Crystal & Space group & Theory & Result & observed \\
\hline
Sr$_{5}$Cu$_{6}$O$_{8}$ & Im-3m & DFT-HSE06 & computed smallest direct gap 3.08 eV; computed band gap with SOC 3.00 eV & - \\
InGa$_{4}$Sb$_{5}$ & Cmc2$_{1}$ & DFT-HSE06 & computed smallest direct gap 0.61 eV; computed band gap with SOC 0.36 eV; theoretical density 5.54 g/cm3; E$_{hull}$ (compound itself excluded from the hull) 17 meV per atom & - \\
BeCN$_{2}$ & P-3c1 & DFT-HSE06 & computed smallest direct gap 3.46 eV & - \\
normal spinel magnesium orthostannate & Fd-3m & HSEsol & computed smallest direct gap 3.86 eV; computed band gap with SOC 3.85 eV; theoretical density 4.99 g/cm3; E$_{hull}$ (compound itself excluded from the hull) 40 meV per atom & density = 4.74 g/cm³ \\
Ge$_{2}$MoO$_{6}$ & P4$_{2}$/mnm & r²SCAN+U & computed smallest direct gap 1.49 eV; computed band gap with SOC 1.50 eV & - \\
K$_{7}$Ti$_{4}$ON$_{7}$ & Pmc2$_{1}$ & r²SCANh & computed smallest direct gap 2.84 eV; theoretical density 2.67 g/cm3; E$_{hull}$ (compound itself excluded from the hull) 23 meV per atom & - \\
SiCH2 & No. 156 & DFT-HSE06 & computed smallest direct gap 6.25 eV & - \\
zirconium(IV) nitride (Zr$_{3}$N$_{4}$) & C2/m & DFT-r2SCAN & computed smallest direct gap 1.17 eV & Zr3N4 (cubic Th3P4 type, I-43d): band gap = 1.6 eV (direct; spectroscopy combined with theory, soft X-ray spectroscopy) \\
Ca$_{5}$Mg$_{4}$N$_{6}$ & C2/m & DFT-HSE06 & computed smallest direct gap 2.87 eV & - \\
BiGaSn2O8 & Immm & DFT-HSE06 & computed smallest direct gap 1.50 eV & - \\
TiS2 & Pnma & r²SCAN+rVV10 & computed smallest direct gap 0.39 eV & - \\
La$_{11}$AgNb$_{4}$O$_{28}$ & Pm & DFT-HSE06 & computed smallest direct gap 2.10 eV; computed band gap with SOC 2.08 eV; theoretical density 6.21 g/cm3; E$_{hull}$ (compound itself excluded from the hull) 52 meV per atom & - \\
gadolinium aluminate (GdAlO$_{3}$) & R-3c & DFT-HSE06 & computed smallest direct gap 6.57 eV & GdAlO3 (Pnma): optical gap = 7.08 eV (host exciton energy) \\
tantalum pentoxide (Ta$_{2}$O$_{5}$) & Pmmn & DFT-HSE06 & computed smallest direct gap 4.40 eV; computed band gap with SOC 3.76 eV & Ta2O5 (Amm2): band gap = 4.0 eV (powder, diffuse reflectance); Ta2O5 (phase not stated): band gap = 4.0 eV \\
LaAl$_{3}$C$_{3}$ & Pnma & DFT-HSE06 & computed smallest direct gap 0.61 eV; computed band gap with SOC 0.44 eV & - \\
rubidium niobate (RbNbO$_{3}$) & P4mm & HSEsol & computed smallest direct gap 4.14 eV; computed band gap with SOC 3.10 eV; theoretical density 4.75 g/cm3 & - \\